Calculated properties

AgNO2 (Imm2) by DFT-r2SCAN → calculated largest Eg near the Fermi energy 1.443 eV, calculated energy of the lowest unoccupied state relative to the highest occupied state 1.443 eV
ordered Hg0.4Zn0.6S0.4Se0.6 (Cm), Al-for-Hg substitution (next to 3 S and 1 Se), 1 out of 6 by revPBE (remark: doubtful: the moment doesn't fit the electron count, so bands are partly filled on this k-mesh) → total spin moment per cell 0.547 μB, largest atomic spin magnetic moment 0.043 μB
AlGa2PAs2 (P1) by DFT-r2SCAN → orientationally averaged effective hole mass (harmonic average) 0.209 m0
InGa3B2P6 (C2) by DFT-PBEsol → E_form -0.25 eV/atom
MgCd2ZnCo2O6 (Cm) by DFT-PBE → ρ 5.388 g/cm3, average nearest-neighbour interatomic distance 2.010 Å, cell parameter a 12.29 Å, unit-cell edge length b 3.365 Å, cell parameter along the c axis 8.133 Å, interaxial angle β in the conventional cell 104.4 deg
B20 ReSi(001) surface, thickness t = 4.8 Å by PET-OMAD-S (machine-learned potential) → γ_surf 2.18 J m-2
NiAs-type MgTe(10-10) surface, thickness t = 10.9 Å by DFT-r2SCAN → conduction band minimum below the vacuum level 4.06 eV
ordered In0.5Al0.5GaO3 (R3) by MACE-MPA-0 (machine-learned potential) → elastic modulus C44 72.32 GPa, largest normal-mode wavenumber at the simulation cell's Brillouin-zone center 644.2 cm⁻¹, excess enthalpy over a mechanical mixture of R3 InGa3O6 and R3 InAl3O6 -0.272 meV/atom, νH 0.307, polycrystalline P-wave velocity 7.013 km s⁻¹, polycrystalline shear wave velocity 3.704 km s⁻¹
CoPI (Pca21), sheet, 1 layer by DFT (LDA) → work function 5.09 eV
CoAg (P-6m2) by DFT-PBEsol → cell volume per atom 13.8 Å^3/atom
zinc-blende HgSe (F-43m) by PET-OMat-S (machine-learned potential) → K0 39 GPa; vs measured: bulk modulus = 51.7 GPa (zincblende)
NaBiS2 (R-3m) by DFT-r2SCAN → cell volume per atom 23.9 Å^3/atom
Mg2LaNi(001) surface (Cmcm), thickness t = 16.5 Å by DFT-PBEsol → density of states within about 0.2 eV of the Fermi energy 0.558 states/eV per atom
2H-WSSe (P63mc), sheet, 2 layers by r2SCAN+D3(BJ) → calculated direct band gap 1.218 eV; vs measured: WSSe (alloy, P63/mmc): optical gap = 1.77 eV (1 layer, micro-photoluminescence peak)
Pb2SnS2Se(010) surface (Cm), thickness t = 8.5 Å by DFT-r2SCAN → conduction band minimum below the vacuum level 3.31 eV
ordered Al0.5Ga0.5P (P-4m2) by HSEsol (remark: doubtful: it includes the strain energy of another functional's geometry) → excess enthalpy over a mechanical mixture of F-43m GaP and F-43m AlP 3.303 meV/atom